Simulation summary

Task: estimate the DFT-HSE06 result for monoclinic YNb2O6 (010) [C2/m] (3.8 Å slab).
Answer: theoretical electronic band gap 0.00 eV

Task: estimate the r2SCAN+rVV10 result for rhombohedral ordered Zr0.75Ti0.25S2 [R-3m].
Answer: theoretical electronic band gap 0.76 eV

Task: estimate the PBEsol+DMFT result for the (100) surface of Mn5Co [Cmmm] (5.2 Å film).
Answer: theoretical electronic band gap 0.00 eV

Q: What does DFT-PBEsol give for orthorhombic ordered GaP0.2As0.6Sb0.2 (010) [Imm2] (6.1 Å slab)?
A: The theoretical electronic band gap is 0.00 eV.

Task: estimate the HISS+SOC result for a sheet of RhTeBr [C2/m] (2 layers).
Answer: theoretical electronic band gap 2.06 eV

Q: What does DFT-HSE06 give for orthorhombic HfAuN [Pmmn]?
A: The theoretical electronic band gap is 0.00 eV.

Q: What does DFT-HSE06 give for monoclinic RbAgGaF6 (100) [C2] (8.6 Å slab)?
A: The theoretical electronic band gap is 0.00 eV.

Task: estimate the DFT-r2SCAN result for tetragonal Sr2RhAgN [P4/mmm].
Answer: theoretical electronic band gap 0.00 eV

Task: estimate the rSCAN result for an ultrathin sheet of InS.
Answer: theoretical electronic band gap 2.18 eV

Q: What does DFT-HSE06 give for tetragonal Fe3Pt2Ni5 (110) [P4/mmm] (3.7 Å slab)?
A: The theoretical electronic band gap is 0.00 eV.

Task: estimate the DFT-HSE06 result for orthorhombic B4P3N [Imm2].
Answer: theoretical electronic band gap 0.86 eV

Q: What does HISS give for orthorhombic CaAg2Sn2 [Fmmm]?
A: The theoretical electronic band gap is 0.00 eV.

Q: What does DFT-HSE06 give for trigonal BaInSnH [P3m1]?
A: The theoretical electronic band gap is 0.89 eV.

Task: estimate the PBE0@PBE result for an ultrathin sheet of hexagonal SnSSe [P63mc] (layer count 2).
Answer: theoretical electronic band gap 2.11 eV
As measured, SnSSe (alloy, P-3m1) has a band gap of 1.59 eV (nanostructure, diffuse reflectance).

Task: estimate the DFT-PBEsol result for the (100) surface of ZrTiO4 [P-421m] (4.7 Å film).
Answer: theoretical electronic band gap 3.64 eV
Experimentally, bulk ZrTiO4 (alloy, Pbcn) has a band gap of 3.65 eV (diffuse reflectance at room temperature).

Q: What does r2SCAN-L give for Ti6InSb2 [P-62m]?
A: The theoretical electronic band gap is 0.00 eV.